Calculated properties

When SrAuF5 (P-1) is calculated with HISS, the calculated band gap is 5.27 eV.
When SrC2-II (C2/c) is calculated with HISS, the calculated band gap is 4.03 eV.
When GaAl5N6 (P3m1) (-3% uniaxial strain along [0001], other dimensions held) is calculated with HSE06 hybrid DFT, the calculated band gap is 4.19 eV.
We ran HSE06 hybrid DFT on thortveitite-type Sc$_2$Ge$_2$O$_7$ (+1.5% biaxial strain in the (100) plane) and found that its calculated band gap is 6.16 eV.
When Ti$_4$PtZn (Cmmm) is calculated with PBEsol+DMFT, the calculated band gap is 0.00 eV.
We ran AM05 on Ti$_3$N$_2$ (R3m) and found that its calculated band gap is 0.00 eV.
When TiSTe (P6$_3$mc) is calculated with HSE06 hybrid DFT, the calculated band gap is 0.00 eV.
When HfZn$_2$ (P6/mmm) is calculated with DFT-LDA, the calculated band gap is 0.00 eV. In the lab, HfZn2 (cubic Laves, MgCu2 type, Fd-3m) shows a band gap of 0 eV (a metal, no gap).
We ran HSE06 hybrid DFT on Cd2SiS4 (I-42m) and found that its calculated band gap is 3.20 eV.
When Zn4SSe3 (Cm) (-0.5% biaxial strain in the (001) plane) is calculated with DFT (PBEsol), the calculated band gap is 1.36 eV.
We ran HSE06 hybrid DFT on Y$_4$O (Pm$\bar{3}$m) and found that its calculated band gap is 0.00 eV.
When Ti$_2$MoAl$_3$ (Cmmm) is calculated with HSE06 hybrid DFT, the calculated band gap is 0.00 eV.
When In$_5$As$_3$SO$_2$ (Pmm2) is calculated with PBEsol+D3(BJ), the calculated band gap is 0.00 eV.
When VSn3 (I4/mmm) is calculated with HSE06 hybrid DFT, the calculated band gap is 0.00 eV.
We ran GW (G₀W₀@HSE06) on InTaO$_4$ (I4$_1$/a) (on the lattice of BiTaO4) and found that its calculated band gap is 3.88 eV.
When InB$_4$PAs$_4$ (I$\bar{4}$) is calculated with GW (G₀W₀@HSE06), the calculated band gap is 2.05 eV.
When ordered GaP$_{0.25}$As$_{0.75}$ (I$\bar{4}$2m) is calculated with DFT-LDA, the calculated band gap is 0.81 eV. In experiments on GaP0.25As0.75 (alloy, F-43m), the band gap is 1.72 eV (film, photoluminescence).
We ran WC on SrLa (P$\bar{3}$m1) (on the lattice of CaLa) and found that its calculated band gap is 0.00 eV.
When ThSiSe (I4/mmm) (+3% shear strain between [110] and [001]) is calculated with HSE12s, the calculated band gap is 0.00 eV.
When Fe$_2$Mn$_5$CoAl$_4$ (I4mm) is calculated with PBEsol+DMFT, the calculated band gap is 0.00 eV.
We ran HSE06 hybrid DFT on MgZnSSe (R3m) (+3% biaxial strain in the (10-10) plane) and found that its calculated band gap is 2.41 eV.
When ReIn (P6/mmm) (on the lattice of MnIn) is calculated with HSE06 hybrid DFT, the calculated band gap is 0.00 eV.
When CaClBr (P2$_1$/m) is calculated with r2SCAN meta-GGA, the calculated band gap is 5.57 eV.
When MgCuZnCdSe4 (I-4) (at 4 GPa) is calculated with HSE06 hybrid DFT, the calculated band gap is 0.00 eV.
We ran DFT-LDA on Sb4AlNAs4 (I-4) (-0.5% uniaxial strain along [110]) and found that its calculated band gap is 0.00 eV.
We ran HSE06 hybrid DFT on Sc$_2$TiGeC (P4/mmm) and found that its calculated band gap is 0.00 eV.
We ran HSE06 hybrid DFT on Ag$_2$TaAsO$_6$ (P$\bar{1}$) and found that its calculated band gap is 3.23 eV.
We ran vdW-DF2 on PdCu (P$\bar{6}$m2) and found that its calculated band gap is 0.00 eV. In experiments on PdCu (Pm-3m), the band gap is 0 eV (metallic, no gap).
We ran B1WC on In$_4$AlP$_4$Sb (R3m) and found that its calculated band gap is 0.93 eV.
When Cs$_2$KRbAu$_2$P$_2$ (Pm) is calculated with r2SCAN meta-GGA, the calculated band gap is 1.01 eV.
When TaN2F4 (P-1) (+3% uniaxial strain along [001]) is calculated with HSE12s, the calculated band gap is 0.00 eV.
We ran DD-RSH-CAM on ZrSnPtS6 (P3m1) (+0.75% shear strain between [11-20] and [1-100]) and found that its calculated band gap is 1.32 eV.